Q: What does HSE06 give for GeSe (No. 44)?
A: The calculated min. direct gap is 1.53 eV and the calculated Eg^SOC is 0.93 eV.
Measurements on GeSe (orthorhombic layered, Pnma) find a smallest direct gap of 1.21 eV (300 K, photoreflectance). Measurements on GeSe (orthorhombic, Pnma) find a band gap of 1.1 eV (indirect).

Task: estimate the r2SCAN result for ZrCuP (No. 187).
Answer: heat of formation -0.95 eV/atom

Q: What does HSE06 give for Cs3Sr2Cl7 (No. 139)?
A: The calculated min. direct gap is 6.42 eV and the calculated Eg^SOC is 6.31 eV.

Task: estimate the r2SCAN+rVV10 result for C12H19BO3 (No. 2).
Answer: calculated energy band gap 4.02 eV

Q: What does r2SCAN give for SrYB12 (No. 225)?
A: The imaginary part of the interband dielectric function at 3 eV is 4.1 and the imaginary part of the interband dielectric function at 5 eV is 8.4.

Task: estimate the r2SCAN result for MgIrPtZn (No. 216).
Answer: density of states at the Fermi level with spin-orbit coupling 0.28 per eV per atom and SOC-corrected cohesive energy 4.17 eV/atom

Task: estimate the r2SCAN result for Y4Pd3Ga (No. 25).
Answer: elastic tensor component C11 104 GPa, elastic tensor component C12 71.8 GPa, elastic tensor component C13 59.4 GPa, elastic tensor component C22 116 GPa, elastic tensor component C23 73.8 GPa and elastic tensor component C33 125 GPa

Task: estimate the r2SCAN+rVV10 shifted to the HSE06 gap result for Tl2SeCl6 (No. 225).
Answer: long-wavelength limit of the optical refractive index n∞ 2.32, clamped-ion dielectric permittivity ε(∞) 5.38, n(589 nm) 2.47, Abbe's number 10, threshold energy for direct absorption of 1 per micrometer 3.28 eV and calculated absorption onset relative to the band gap 0.23 eV

Task: estimate the r2SCAN+U result for Bi2FeIrO8 (Cmmm).
Answer: logarithmic derivative of the magnetic moment with respect to volume 0.67 and bulk modulus 142 GPa

Task: estimate the r2SCAN result for cubic perovskite CsCaH3.
Answer: Bader volume averaged over Cs sites 36.5 Å^3, Bader volume averaged over Ca sites 14.7 Å^3 and Bader volume averaged over H sites 15.5 Å^3

Q: What does r2SCAN+U give for Ca5Cr3O12Cl (No. 173)?
A: The mass density is 3.22 g/cm^3.

Q: What does HSE06 give for C4H10N2 (No. 14)?
A: The calculated min. direct gap is 6.19 eV and the calculated Eg^SOC is 6.16 eV.

Task: estimate the r2SCAN result for ScTi2Ir9 (P4/mmm).
Answer: absorption cross section per unit volume of a small sphere in water from 400 to 700 nm 7.1 μm²/μm³ and absorption cross section per unit volume of a small sphere in water from 700 to 1350 nm 4.7 μm²/μm³

Q: What does HSE06 give for BaMo6Se8 (R-3)?
A: The calculated energy band gap is 0.00 eV.
Experiment gives BaMo6Se8 (R-3) a band gap of 0 eV (Chevrel, a metal, no gap).

Task: estimate the r2SCAN+rVV10 result for Mg3In2S6 (No. 146).
Answer: Bader volume averaged over Mg sites 6.3 Å^3, Bader volume averaged over In sites 18.7 Å^3 and Bader volume averaged over S sites 35.3 Å^3

Q: What does r2SCAN give for NbFeRh6 (No. 123)?
A: The bulk modulus is 259 GPa.